DFT results

cubic intermetallic PtK2 [Fm-3m] by PET-OMAD-S (machine-learned potential) => lowest optical phonon frequency at Γ (imaginary shown as negative) 95.89 cm⁻¹
rhombohedral ordered Sc0.5In0.5N [R-3m] by PW91 => average electron effective mass 0.72 m_0
cubic boron nitride, -1% (110) biaxial strain by GW (G0W0@PBE) => computed bandgap 5.96 eV; vs experiment: unstrained BN (zinc blende, F-43m): band gap = 6.1 eV (indirect)
cubic ordered CaTe0.25S0.75 [Pm-3m] by SCAN => K0 53 GPa
3C-SiC [F-43m], +5.4% shear strain between [001] and [110] by PBE+D2 => orientationally averaged effective hole mass (harmonic average) 0.525 m_0, E_strain 23.20 meV/atom, shear stress σs 13.34 GPa; vs experiment: unstrained SiC (3C, F-43m): hole mass = 0.45 m_e
B2 CoGa by DFT-PBEsol => volume per atom 11.5 A^3/atom; vs experiment: volume = 11.98 Å³/atom (diffraction)
trigonal intermetallic NiCuAl [P3m1] by DFT-PBEsol (remark: without LO-TO splitting) => highest phonon wavenumber at q = 0 (without LO–TO splitting) 347 cm⁻¹
zinc blende indium(III) phosphide [F-43m] by GFN1-xTB (tight binding) => volume per atom 26.7 A^3/atom; vs experiment: volume = 25.03 Å³/atom (diffraction)
KF [Fm-3m], +2% biaxial strain in the (001) plane by DFT-PBEsol => computed bandgap 5.94 eV; vs experiment: unstrained KF (rocksalt, Fm-3m): band gap = 10.7 eV
trigonal GaBPSb [P3m1], +3% (0001) biaxial strain by DFT-PBEsol => lowest optical phonon frequency at Γ (imaginary shown as negative) 70.71 cm⁻¹, orientation-averaged phonon thermal conductivity at 300 K 52.58 W/(m·K), lattice thermal conductivity perpendicular to the c axis at 300 K 56.79 W/(m·K), κL along the c axis at 300 K 44.16 W/(m·K), isotropic average of the lattice thermal conductivity tensor at 300 K in the absence of isotopic disorder 55.40 W/(m·K)
alpha-quartz silicon dioxide, +3% (0001) biaxial strain by DFT-PBEsol (remark: without LO-TO splitting) => highest phonon wavenumber at q = 0 (without LO–TO splitting) 1151 cm⁻¹; vs experiment: unstrained SiO2 (P3221): highest zone-centre phonon = 1157 cm⁻¹ (1.5 K, infrared reflectivity fit)
tetragonal RuCoSi2 (ruthenium cobalt silicide) [P4/mmm] by PET-OMat-S (machine-learned potential) => elastic constant C44 87.89 GPa, polycrystalline Poisson's ratio ν (Hill average) 0.319, longitudinal wave speed cL in a polycrystal 6.729 km/s, polycrystalline shear wave velocity 3.472 km/s, ΘD (elastic) 508.8 K